Computed values

1. BaSnS3 [Pnma]: DFT-r2SCAN atomic volume 24.9 Å³/atom
2. AlRh2Si2 [P-3m1, No. 164]: DFT-r2SCAN atomic volume 14.3 Å³/atom
3. PtThGe [P-6m2, No. 187]: DFT-PBEsol atomic volume 20.9 Å³/atom
4. Ag2Li4Te3 [P-3m1, No. 164]: DFT-PBEsol atomic volume 22.6 Å³/atom
5. AgCaCl3 [R-3c, No. 167]: r2SCAN+rVV10 atomic volume 25.6 Å³/atom
6. CaHfRu6B4 [Pmmm]: DFT-r2SCAN atomic volume 12.8 Å³/atom
7. NaHfReH6 [F-43m]: DFT-r2SCAN atomic volume 8.4 Å³/atom
8. cubic perovskite TaNaO3: rev-vdW-DF2 atomic volume 12.4 Å³/atom [measured: volume = 12.15 Å³/atom (diffraction)]
9. ScNi2Al5 [I4/mmm]: DFT-r2SCAN atomic volume 14.5 Å³/atom
10. V2ZrO6F2 [P-3m1, No. 164]: DFT-r2SCAN atomic volume 16.2 Å³/atom
11. Cd2BaGeSi [I4mm, No. 107]: DFT-r2SCAN atomic volume 24.4 Å³/atom
12. C14 Laves phase ScTc2 [P63/mmc]: DFT-PBEsol atomic volume 16.4 Å³/atom
13. RhScO3 [R3c, No. 161]: r2SCAN+rVV10 atomic volume 11.0 Å³/atom
14. AgLaSe2 [P-421m, No. 113]: DFT-r2SCAN atomic volume 28.0 Å³/atom
15. ordered K0.5Li1.5O [I4/mmm, No. 139]: DFT-PBE atomic volume 12.0 Å³/atom
16. Sc2BC2 [I4/mmm]: DFT-r2SCAN atomic volume 11.9 Å³/atom
17. HfCs2Cl6 [P-3m1, No. 164]: DFT-r2SCAN atomic volume 31.8 Å³/atom
18. BiLiNa2O4 [P2/m, No. 10]: DFT-PBEsol atomic volume 12.0 Å³/atom
19. zinc-blende GaN [F-43m]: DFT-r2SCAN atomic volume 11.4 Å³/atom [measured: GaN (P63mc): volume = 11.52 Å³/atom (diffraction)]
20. InPt2Rb4 [R-3m, No. 166]: r2SCAN+rVV10 atomic volume 39.6 Å³/atom
21. PtN4Cl4 [I4/m, No. 87]: r2SCAN+D4 atomic volume 25.3 Å³/atom
22. braggite (Pt3PdS4): DFT-r2SCAN atomic volume 17.2 Å³/atom
23. M'-TaYO4 [P2/c, No. 13]: DFT-r2SCAN atomic volume 12.3 Å³/atom [measured: volume = 12.22 Å³/atom (diffraction)]
24. CaSiB5 [P4mm, No. 99]: DFT-r2SCAN atomic volume 12.0 Å³/atom
25. NaPd3H2 [Cmmm]: DFT-r2SCAN atomic volume 12.1 Å³/atom
26. Os2Fe4Ti3Si3 [I4/mmm, No. 139]: DFT-r2SCAN atomic volume 12.1 Å³/atom
27. KSr2Ca2Ta3S12 [I-42d]: DFT-r2SCAN atomic volume 29.0 Å³/atom
28. Pb2CaRaF8 [P4/mmm, No. 123]: DFT-r2SCAN atomic volume 17.3 Å³/atom
29. hexagonal InGaO3 [P63/mmc]: r2SCAN+rVV10 atomic volume 11.4 Å³/atom [measured: volume = 11.42 Å³/atom (diffraction)]
30. Nb2O4BrF [Cm, No. 8]: r2SCAN+D4 atomic volume 15.9 Å³/atom
31. Bi3YO6 [Pmn21, No. 31]: DFT-r2SCAN atomic volume 16.8 Å³/atom
32. YCsTe2 [R-3m, No. 166]: r2SCAN+rVV10 atomic volume 39.1 Å³/atom